First-principles data

rhombohedral CdHgAsBr in R3m, #160 by PBEsol => lattice parameter a 4.464 Å, c 21.44 Å, theoretical density 6.298 g cm⁻³, mean nearest-neighbour (NN) spacing 2.636 Å
rhombohedral TaNb2MoCo8 in R3m, #160, (0001) biaxial strain, ε = +2% by PBEsol => lattice parameter a 4.770 Å, c 22.61 Å, theoretical density 10.45 g cm⁻³, mean nearest-neighbour (NN) spacing 2.442 Å, min. Nb–1NN distance 2.639 Å, maximum distance from Nb to its first-shell neighbors 2.978 Å
cubic NbN in Fm-3m, #225 by PBE => lattice parameter a 4.410 Å, theoretical density 8.283 g cm⁻³, mean nearest-neighbour (NN) spacing 2.205 Å [lab value: a = 4.388 Å (δ, NaCl type, N-deficient, NbN0.88-NbN0.98), density = 8.47 g/cm³ (cubic, 298 K)]
tetragonal Sr2HfTiO6 in P4/m, #83 by PBE => lattice parameter a 5.667 Å, c 4.086 Å, theoretical density 6.297 g cm⁻³, mean nearest-neighbour (NN) spacing 2.132 Å
cubic Nb3Co3B in Fd-3m, #227 by PBE => lattice parameter a 11.46 Å
orthorhombic Mn6GaAl in Cmmm, #65, (001) biaxial strain, ε = +1.6% by PBEsol => lattice parameter a 5.356 Å, b-axis lattice constant 6.985 Å, c 5.227 Å, theoretical density 7.241 g cm⁻³, mean nearest-neighbour (NN) spacing 2.559 Å, min. Ga–1NN distance 2.558 Å
hexagonal MgFBr in P63/mmc, #194, +2.4% [1-100] uniaxial strain by r²SCAN => lattice parameter a 4.679 Å, c 7.441 Å, theoretical density 2.970 g cm⁻³, mean nearest-neighbour (NN) spacing 2.126 Å, min. Mg–1NN distance 1.861 Å, maximum distance from Mg to its first-shell neighbors 1.861 Å
orthorhombic Mn3CdO6 in Cmmm, #65 by PBE+U => lattice parameter a 7.091 Å, b-axis lattice constant 10.17 Å, c 3.165 Å
CrFeO3 in R3c, -1% biaxial strain in the (0001) plane by PBE => lattice parameter a 4.967 Å, c 13.75 Å, theoretical density 5.285 g cm⁻³, mean nearest-neighbour (NN) spacing 1.940 Å, min. Fe–1NN distance 1.941 Å, maximum distance from Fe to its first-shell neighbors 2.143 Å [lab value: unstrained CrFeO3 (R-3c): density = 5 g/cm³]
hexagonal Rb3Sb in P63/mmc, #194, (0001) biaxial strain, ε = -1.2% by PBEsol => lattice parameter a 6.213 Å, c 11.17 Å, theoretical density 3.363 g cm⁻³, mean nearest-neighbour (NN) spacing 3.650 Å, min. Sb–1NN distance 3.587 Å, maximum distance from Sb to its first-shell neighbors 4.046 Å [lab value: unstrained Rb3Sb (P63/mmc): a = 6.28, c = 11.18 Å (powder, X-ray diffraction); unstrained Rb3Sb (cubic): density = 3.64 g/cm³ (X-ray density)]
TaMoS2Se2 in P3m1, at 1.5 GPa by PBE+D3(BJ) => lattice parameter a 3.274 Å, c 12.13 Å, theoretical density 7.358 g cm⁻³, mean nearest-neighbour (NN) spacing 2.470 Å, min. S–1NN distance 2.413 Å, maximum distance from S to its first-shell neighbors 2.442 Å
InS in I4/mcm by PBE => lattice parameter a 7.941 Å, c 6.672 Å, theoretical density 4.638 g cm⁻³, mean nearest-neighbour (NN) spacing 2.719 Å, min. S–1NN distance 2.513 Å, maximum distance from S to its first-shell neighbors 2.513 Å [lab value: InS (Pnnm): density = 5.18 g/cm³]